Compound	Symmetry	Case	measured	Method	Remark	Result
S3 Sr2 Y1	P-3m1	-	-	HSEsol	-	calculated band gap 0.00 eV
Au1 Li1 Mg1 Zr1	F-43m	-	-	DFT-PBEsol	-	ΔHf -0.40 eV/atom
Al2 As3 B3 Sb2	Imm2	at 8 GPa	-	DFT-PBEsol	-	lowest Γ-point phonon frequency excluding acoustic modes (imaginary reported as negative) 41.15 cm⁻¹
Fr1 S2 Sc1	P6₃/mmc	-	-	DFT-r2SCAN	-	hole effective mass (harmonic mean over directions) 0.644 m₀
Cl2 F2 Rb1 Sc1	P4/mmm	-	-	DFT (LDA)	-	calculated band gap 4.34 eV
RbMgSb	P4/nmm	-	-	DD-PBE0	-	calculated band gap 1.84 eV
Ni2 Rh1 Sn1	P4/mmm	-	-	RPA@PBEsol	doubtful: it includes the strain energy of another functional's geometry	ΔHf -0.24 eV/atom
CaHfPt2Al	I-4m2	-	-	PET-OMAD-S (machine-learned potential)	-	Hill-averaged shear modulus GH 25.40 GPa; isotropic Young's modulus in the Voigt–Reuss–Hill (VRH) scheme 70.81 GPa; C11 122.3 GPa; C12 104.5 GPa; C13 92.63 GPa; C33 189.7 GPa
Ru	-	-	Debye temperature 580 K (A3)	DFT-r2SCAN	-	elastic Debye temperature θD 573.3 K
Ca1 Cu2 Se4 Si1	I-42m	-	-	HISS	-	calculated minimum direct energy gap 3.033 eV
L10 PdCu	-	-	PdCu (Pm-3m): volume 13.34 Å³/atom (diffraction)	DFT-PBEsol	-	cell volume per atom 13.0 Å3/atom
orthorhombic CsPbBr₃	Pnma	+2.4% uniaxial strain along [100], other dimensions held	-	DFT-HSE06	-	calculated band gap 3.75 eV
Hf1 O4 Zr1	P-4m2	1 + 1 superlattice	-	AK13	-	average electronic part of the relative permittivity 4.856; static refractive index n(0) averaged over directions 2.204; linear birefringence (e-ray index minus o-ray index) -0.124
Mg2CdZn3Se6	P3m1	-	-	DFT-PBEsol	-	elastic Debye temperature θD 231.3 K
As4 Ca5 Sr3	C2	-	-	SCAN+rVV10	-	Sr₂As–Ca₂As mixing energy (I4/mmm endmembers as reference) 44.45 meV atom⁻¹
Zn2SSe	R3m	+2% biaxial strain in the (0001) plane	-	optB88-vdW	-	calculated band gap 1.33 eV
Li1 O1	C2/m	at 6 GPa	-	DFT-PBEsol	-	maximum first-shell bond length around lithium 1.987 angstrom; ΔV/V -7.056 %
O5 Ru1 W1	Amm2	-	-	DFT-PBEsol	-	ΔHf -1.62 eV/atom
Cl6 Ge1 Sr1	Fm-3m	-	-	DFT-PBEsol	-	Poisson's ratio (Voigt–Reuss–Hill average) 0.352
rock salt MgSe	-	+1.2% uniaxial strain along [001]	unstrained MgSe (rock salt, Fm-3m): density 4.21 g/cm³	DFT-r2SCAN	-	crystal density 4.159 g/cm³; mean NN distance 2.729 angstrom; minimum first-shell coordination distance d_min of Se 2.729 angstrom; maximum first-shell bond length around selenium 2.769 angstrom; mean lateral strain ε_lat -0.267 %
Al4 Ga1 N5	Imm2	+1% uniaxial strain along [100]	-	SG4	-	strain energy Es 0.936 meV atom⁻¹; axial stress under uniaxial loading (tensile positive) 2.911 GPa
Ga2 S4 Zn1	C2/m	on the lattice of NiGa2S4	-	DFT-HSE06	-	calculated band gap 2.02 eV
CaHOI	P63mc	at 1.5 GPa	-	DFT-HSE06	-	calculated minimum direct energy gap 4.491 eV
Cu1 Ga2 Li1 S1 Se3	Cm	-	-	DFT-PBEsol	doubtful	average electronic part of the relative permittivity 8.159; static refractive index n(0) averaged over directions 2.857